Computed values

SrMgNBr (space group R-3m); PBEsol; lowest Γ-point phonon frequency excluding acoustic modes (imaginary reported as negative): 38.25 cm⁻¹; average ε∞: 5.444; static refractive index n(0) averaged over directions: 2.333; ne − no: -0.034
Br3 Zn1 (space group C2, No. 5); HSE06; formation energy per atom: -0.8 eV atom⁻¹
Bi2 Mg1 Ni2 Y1 (space group P-3m1, No. 164); r2SCAN; computed electronic band gap: 0.0 eV
Ba1 Mg1 O1 S1 (space group P63mc, No. 186); r2SCAN+D3(BJ)-ATM; lowest Γ-point phonon frequency excluding acoustic modes (imaginary reported as negative): 53.78 cm⁻¹; average ε∞: 3.788; static refractive index n(0) averaged over directions: 1.946; ne − no: -0.083
Hf2 S4 Se2 Ti1 (space group P3m1, No. 156); SevenNet-l3i5+D3(BJ) (machine-learned potential); volume: 21 Å³ per atom
Au1 K5 O2 Se1 (space group P4/mmm, No. 123); HSE06; volume: 29 Å³ per atom
TaMoRuPt (space group Pmmm); r2SCAN; volumetric mass density: 15.52 g/cm3; avg. NN distance rNN: 2.775 Å; unit-cell parameter a: 3.905 Å; unit-cell edge length b: 3.943 Å; lattice parameter c: 3.981 Å; ⟨dNN⟩ (Ta site, 12-fold coordination): 2.788 Å
Zr2CoSi2 (space group Immm); BEEF-vdW; DOS near EF (about ±0.2 eV): 0.648 states/eV per atom
Pd3Cu (space group Pm-3m); MACE-MPA-0 (machine-learned potential) (remark: without LO-TO splitting); maximum zone-center phonon frequency (no LO-TO splitting): 210 cm⁻¹
NaBiHf2O6 (space group Imm2), -2% uniaxial strain along [001]; r2SCAN; strain energy: 2.982 meV atom⁻¹; longitudinal stress in uniaxial tension (+) or compression (−): -3.625 GPa
rock-salt BaTe (space group Fm-3m, No. 225); PET-MAD-S 1.6 (machine-learned potential); volume: 44 Å³ per atom; vs measured: volume = 42.62 Å³/atom (diffraction)
Nb3 Ta2 V1 (space group R-3m, No. 166); HSE06; isotropic aggregate VP: 5.045 km s⁻¹; aggregate shear-wave velocity VS: 2.303 km s⁻¹; elastic-constant Debye temperature TD: 297.8 K
Al2 As3 Ga2 Sb1 (space group Amm2, No. 38); GFN1-xTB (tight binding); volume: 24 Å³ per atom
Al1 H1 O3 Sr2 (space group I4mm, No. 107), -3% biaxial strain in the (110) plane; PBEsol (remark: doubtful: two programs disagree under PBEsol); strain energy: 19.30 meV atom⁻¹
Mg1 S1 Se1 Zn1 (space group Cc, No. 9); LDA (remark: doubtful: it includes the strain energy of another functional's geometry); formation energy per atom: -1.1 eV atom⁻¹
Au5 Cu4 (space group I4/mmm, No. 139); PBEsol; volume: 15 Å³ per atom
Au1 Ca2 N1 (space group R-3m, No. 166), on the lattice of Ba2AuN; HLE16; computed electronic band gap: 1.3 eV
C1 Ge2 Sn3 (space group I-4m2, No. 119), +2% uniaxial strain along [001]; HSE06; computed electronic band gap: 0.0 eV
Cd3 Mg2 S1 Se4 (space group R3m, No. 160), +1.5% biaxial strain in the (0001) plane; HSE06; computed electronic band gap: 2.0 eV
CaAg3Zn2 (space group P6/mmm); PET-OMat-S (machine-learned potential); volume: 20 Å³ per atom
Ba2 Ca1 Nb1 Se6 (space group C2/m, No. 12); PBEsol; volume: 28 Å³ per atom
NbCo2B2 (space group I4/mmm); PBEsol; single-crystal elastic constant C33: 519.5 GPa; single-crystal elastic constant C44: 206.5 GPa; isotropically averaged Drude plasma energy: 5.462 eV; in-plane Drude plasma frequency: 4.481 eV; unscreened plasma frequency along c: 7.026 eV; ⟨ρλ⟩ (orientational average): 7.203 10⁻¹⁶ Ω m²
Al1 B1 N2 (space group P-4m2, No. 115); PBEsol (remark: doubtful); lattice thermal conductivity κL along c at 300 K: 98.34 W/mK
Al2 Ga1 N3 (space group Immm, No. 71), -0.75% biaxial strain in the (010) plane; r2SCAN; strain energy: 1.497 meV atom⁻¹; ⟨σ∥⟩ (tension positive): -3.566 GPa
NbGa3 (space group I4/mmm), +1.6% uniaxial strain along [001]; LDA; DOS near EF (about ±0.2 eV): 0.176 states/eV per atom; average band velocity magnitude at EF: 3.434 10⁵ m/s
Nb2WRuC4 (space group P3m1); PET-OMat-S (machine-learned potential); formation energy per atom: 0.0 eV atom⁻¹
F6 Mg1 Pd1 (space group R-3, No. 148); PET-OMAD-S (machine-learned potential) (remark: without LO-TO splitting); maximum zone-center phonon frequency (no LO-TO splitting): 589 cm⁻¹
I4 Li2 Pb1 (space group C2/m, No. 12); r2SCAN; lowest Γ-point phonon frequency excluding acoustic modes (imaginary reported as negative): 27.57 cm⁻¹; average ε∞: 4.134; static refractive index n(0) averaged over directions: 2.033
Ag2 Au2 Sb1 Sn1 (space group P4mm, No. 99); WC; DOS near EF (about ±0.4 eV): 0.322 states/eV per atom
Mg1 N2 Si1 (space group Cm, No. 8); PBEsol; formation energy per atom: -1.1 eV atom⁻¹
As1 Be2 P1 Sr1 (space group I4mm, No. 107); TM; electron band mass: 0.61 m_e
InGa2N2As (space group Imm2); PET-OMAD-S (machine-learned potential); B0: 113 GPa